First-principles data

1. LaNiGe2Sn [I4mm]: DFT-r2SCAN formation energy -0.56 eV per atom
2. YSc6GaN8 [Cmmm]: DFT-r2SCAN hole effective mass (harmonic mean over directions) 0.379 m_0
3. Ca2Nb2O7 [C2/m]: DFT-PBEsol total (electronic + ionic) dielectric constant 11.4; vs expt.: Ca2Nb2O7 (P21): static permittivity = 45 (298 K, approximate, at 50 MHz)
4. Cd4Hg2S3TeSe2 [Cm], under biaxial strain of -1.2% in the (001) plane: SevenNet-0 (machine-learned potential) strain energy E_s 1.788 meV/atom, average in-plane stress (tensile positive) -0.818 GPa
5. Sc2InAl2GaN6 [Pm]: SOGGA V/N 10.1 Å3/atom
6. ZrZn [P4/mmm]: BEEF-vdW formation energy -0.28 eV per atom
7. Ti2O3 [C2/m]: DFT-PBEsol V/N 10.3 Å3/atom; vs expt.: Ti2O3 (R-3c): volume = 10.53 Å³/atom (diffraction)
8. CaLa2Te3 [P-3m1], +3.6% shear strain between [0001] and [1-100]: WC density of states within about 0.2 eV of the Fermi energy 0.503 states/eV per atom
9. Ga2S2Te [I41md], under biaxial strain of +1.5% in the (110) plane: DFT-PBEsol lowest optical-branch frequency at the BZ center (negative for an imaginary mode) 44.88 cm-1, average ε_∞ 6.656, static refractive index n(0) averaged over directions 2.580
10. YHfGa6 [P4/mmm]: DFT-r2SCAN 300 K lattice-scattering resistivity in the basal plane 16.15 μΩ·cm, c-axis electron-phonon resistivity at 300 K 15.19 μΩ·cm, electron-phonon coupling strength λ 0.445, 300 K electron mean free path 9.631 nm
11. VF2Cl2 [P2/c], at p = 6 GPa: DFT (LDA) net spin moment 0.20 μB per atom
12. Zn2SCl2 [P-3m1]: PET-OMat-S+D3(BJ) (machine-learned potential) bulk modulus K 39 GPa